Benchmark for AgIn5Te8 (P-42m)

### Band gap
| source | value | notes |
|---|---|---|
| LDA | 0.19 eV | calculated |
| PBEsol | 0.29 eV | calculated |
| HISS | 1.35 eV | calculated |
| r2SCAN+rVV10 | 0.74 eV | calculated |
| an optimally tuned hybrid with spin-orbit coupling | 1.08 eV | calculated |
| r2SCAN | 0.70 eV | calculated |
| mTASK | 1.24 eV | calculated |
| HSE06 | 1.10 eV | calculated |
| DD-r2SCANH with spin-orbit coupling | 1.03 eV | calculated |
| M05-2X | 3.47 eV | calculated |
| DD-RSH-CAM with spin-orbit coupling | 1.09 eV | calculated |
| G0W0 with spin-orbit coupling | 1.08 eV | calculated |
| SCAN | 0.57 eV | calculated |
| expt. | 1.11 eV | optical |

### Lattice constant c
| source | value | notes |
|---|---|---|
| r2SCAN | 12.76 Å | calculated |
| expt. | 12.419 Å | powder X-ray diffraction |
| expt. | 12.456 Å | polycrystal, powder X-ray diffraction |

### Formation energy
| source | value | notes |
|---|---|---|
| r2SCAN+rVV10 | -0.397 eV/atom | calculated |
| PBEsol | -0.254 eV/atom | calculated |
| PET-MAD-S 1.6 (machine-learned potential) | -0.45 eV/atom | calculated |
| HSE06 | -0.433 eV/atom | calculated |
| r2SCAN | -0.435 eV/atom | calculated |
| expt. | -507 kJ/mol, or -0.375 eV per atom | formation enthalpy, at 298 K, by electromotive force measurements |
| expt. | -507.1 kJ/mol, or -0.3754 eV/atom | formation enthalpy, powder, 298 K, solid-state EMF at 420-489 K |

### Lattice thermal conductivity at 300 K
| source | value | notes |
|---|---|---|
| r2SCAN+rVV10 | 1.8 W/(m K) | calculated |
| r2SCAN | 1.993 W/(m K) | calculated |
| PBEsol | 1.568 W/(m K) | calculated |
| Boltzmann equation in the hybrid HSE06, by the Boltzmann equation in HSE06 | 2.07 W/(m K) | calculated |
| PET-MAD-S 1.6 (machine-learned potential) | 2.041 W/(m K) | calculated |
| Boltzmann equation in r2SCAN | 1.91 W/(m K) | calculated |
| Boltzmann equation in PET-OMat, on a structure that the potential relaxed and DFT didn't, by the Boltzmann equation in a learned potential | 1.34 W/(m K) | calculated |
| Boltzmann equation in PET-MAD, on a structure that the potential relaxed and DFT didn't, by the Boltzmann equation in a learned potential | 1.97 W/(m K) | calculated |
| Boltzmann equation in r2SCAN+rVV10 | 1.81 W/(m K) | calculated |
| expt. | 1.08 W/(m K) | thermal conductivity, polycrystal, 295 K, laser flash |

### Lattice constant a
| source | value | notes |
|---|---|---|
| r2SCAN | 6.282 Å | calculated |
| expt. | 6.212 Å | polycrystal, powder X-ray diffraction |